{"formula": "Hf3Si3N8", "sg": "R3", "xc": "SevenNet-l3i5 (machine-learned potential)", "heat of formation [eV/atom]": -1.20}
{"formula": "Pt3NiGe2Si2", "sg": "Pm", "case": "uniaxially strained by +2.4% along [001]", "xc": "DFT (PBEsol)", "V/N [Å³/atom]": 15.0}
{"formula": "WCrB8", "sg": "C2/m", "xc": "PET-OMat-S (machine-learned potential)", "V/N [Å³/atom]": 8.1}
{"formula": "CeO", "sg": "R3m", "case": "at 9 GPa", "xc": "DFT (PBEsol)", "remark": "not the ground state", "total magnetic moment per atom [μ_B/atom]": 0.00}
{"formula": "Be3CdO4", "sg": "Pm", "case": "+3% biaxial strain in the (001) plane, other dimensions held", "xc": "DFT (PBEsol)", "mean nearest-neighbour distance [angstrom]": 1.687, "d_min(Cd–first shell) [angstrom]": 2.180, "longest Cd–neighbour distance in the first coordination sphere [angstrom]": 2.213}
{"formula": "MnFe2", "sg": "Cmme", "case": "+1.6% biaxial strain in the (100) plane", "xc": "DFT (PBEsol)", "longest Fe–neighbour distance in the first coordination sphere [angstrom]": 2.440, "out-of-plane strain normal to (100) [%]": -1.759}
{"formula": "Li5NCl2", "sg": "R-3m", "case": "-0.75% uniaxial strain along [1-100]", "xc": "DFT (PBEsol)", "V/N [Å³/atom]": 13.3}
{"formula": "Ga3AlSb4", "sg": "P-4m2", "xc": "DFT (PBE)", "G_VRH [GPa]": 28.05, "E_Hill [GPa]": 69.73, "elastic modulus C11 [GPa]": 86.65, "elastic modulus C12 [GPa]": 17.42, "elastic modulus C13 [GPa]": 31.70, "elastic modulus C33 [GPa]": 71.74}
{"formula": "titanium disulphide (TiS2)", "sg": "P42/nmc", "xc": "GFN1-xTB (tight binding)", "remark": "doubtful", "density of states within about 0.2 eV of the Fermi energy [states/eV per atom]": 2.904}
{"formula": "ordered ZnS0.5Te0.5", "sg": "P3m1", "xc": "Stillinger-Weber (force field)", "V/N [Å³/atom]": 24.3}
{"formula": "ordered Ge0.5Si0.5O2", "sg": "P321", "xc": "SevenNet-0 (machine-learned potential)", "V/N [Å³/atom]": 17.2}
{"formula": "Ag2ZnGeH8", "sg": "P3m1", "xc": "r2SCAN meta-GGA", "a-axis length [angstrom]": 4.704, "unit-cell edge length c [angstrom]": 8.960, "volumetric mass density [g/cm³]": 3.499, "mean nearest-neighbour distance [angstrom]": 1.615}
{"formula": "Cu3CoNi2P3", "sg": "Amm2", "case": "-1% (010) biaxial strain", "xc": "DFT (PBE)", "a-axis length [angstrom]": 3.493, "cell length b [angstrom]": 10.38, "unit-cell edge length c [angstrom]": 5.852, "volumetric mass density [g/cm³]": 7.200, "mean nearest-neighbour distance [angstrom]": 2.293, "d_min(P–first shell) [angstrom]": 2.209}
{"formula": "hexagonal tungsten silicide", "sg": "P6222", "case": "-3% (0001) biaxial strain", "measured": "WSi2 (I4/mmm): highest zone-centre phonon = 450 cm⁻¹ (film, Raman scattering)", "xc": "MACE-MPA-0+D3(BJ) (machine-learned potential)", "remark": "without LO-TO splitting", "maximum zone-center phonon frequency (no LO-TO splitting) [cm-1]": 453}
{"formula": "copper monoxide (CuO)", "sg": "P42/mmc", "case": "external pressure of 8 GPa", "xc": "DFT (PBE)", "density of states within about 0.2 eV of the Fermi energy [states/eV per atom]": 0.556, "avg. Fermi velocity vF [10⁵ m/s]": 2.996}
{"formula": "Hf3Nb2O10", "sg": "I4/mmm", "xc": "rSCAN", "density of states within about 0.4 eV of the Fermi energy [states/eV per atom]": 0.555}
{"formula": "Cu4MgPb", "sg": "P-6m2", "case": "external pressure of 10 GPa", "xc": "DFT (PBEsol)", "V/N [Å³/atom]": 13.8}
{"formula": "Mg4PbP2Bi2", "sg": "P4/mmm", "xc": "DFT (PBEsol)", "heat of formation [eV/atom]": -0.16}
{"formula": "ordered Bi2Se0.5S0.5", "sg": "P-3m1", "xc": "r2SCAN+D3(BJ)", "heat of formation [eV/atom]": -0.19}
{"formula": "niobium(IV) oxide (NbO2)", "sg": "P42/mnm", "case": "same cell size and shape as VO2", "measured": "unstrained NbO2 (I41/a): band gap = 0.88 eV", "xc": "HSE06 hybrid DFT", "computed Eg [eV]": 0.00}
{"formula": "ordered Ba0.75Ca0.25", "sg": "Pm-3m", "xc": "DFT-LDA", "remark": "doubtful: it includes the strain energy of another functional's geometry", "heat of formation [eV/atom]": 0.10}
{"formula": "NbSn2S3Se3", "sg": "P3m1", "case": "external pressure of 0.5 GPa", "xc": "DFT (PBEsol)", "computed Eg [eV]": 0.00}
{"formula": "MnFePtNi", "sg": "Pmmm", "xc": "SevenNet-l3i5 (machine-learned potential)", "incompressibility [GPa]": 157}
{"formula": "ordered Ga0.75Al0.25P0.25As0.75", "sg": "Cm", "case": "+0.8% (010) biaxial strain", "xc": "GFN1-xTB (tight binding)", "V/N [Å³/atom]": 23.2}